Formula & Space group & Case & Method & Magnetic moment [μB/atom] & measured \\
\hline
MnCoSe & F$\bar{4}$3m, no. 216 & - & revPBE & 1.33 & - \\
Ni$_{2}$MnHg & Fm$\bar{3}$m, no. 225 & - & DFT-PBEsol & 1.11 & - \\
cubic CaFeO$_{3}$ & - & - & DFT (LDA) & 0.62 & - \\
CuAsF$_{4}$ & Cmmm, no. 65 & at p = 8 GPa & WC & 0.03 & - \\
PtNi$_{6}$ & C2/m, no. 12 & FM & DFT-PBEsol & 0.58 & - \\
FeCoPtNi & Pmmm, no. 47 & +3.6% shear, axes [001] and [010] & revPBE & 1.44 & unstrained FeCoPtNi (alloy, Fm-3m): saturation moment per atom 1.452 μB (50 K, isothermal magnetization) \\
NiPt & P2, no. 3 & - & DFT-PBE & 0.50 & NiPt (disordered, Fm-3m): saturation moment per atom 0.25 μB (disordered, vibrating sample magnetometer) \\
Cu$_{2}$CoAg & Pmmm, no. 47 & - & LAK & 0.49 & - \\
MnPt$_{4}$ & I4/mmm, no. 139 & - & LAK & 0.79 & - \\
NaVO$_{2}$ & C2/m, no. 12 & +2.4% biaxial strain parallel to (100) & revPBE & 0.00 & - \\
NiClI & - & sheet & DFT-PBEsol & 0.64 & - \\
NbMoV$_{2}$O$_{8}$ & Pmmm, no. 47 & (001) in-plane biaxial strain of +1.6%, no out-of-plane cell relaxation & DFT-PBE & 0.34 & - \\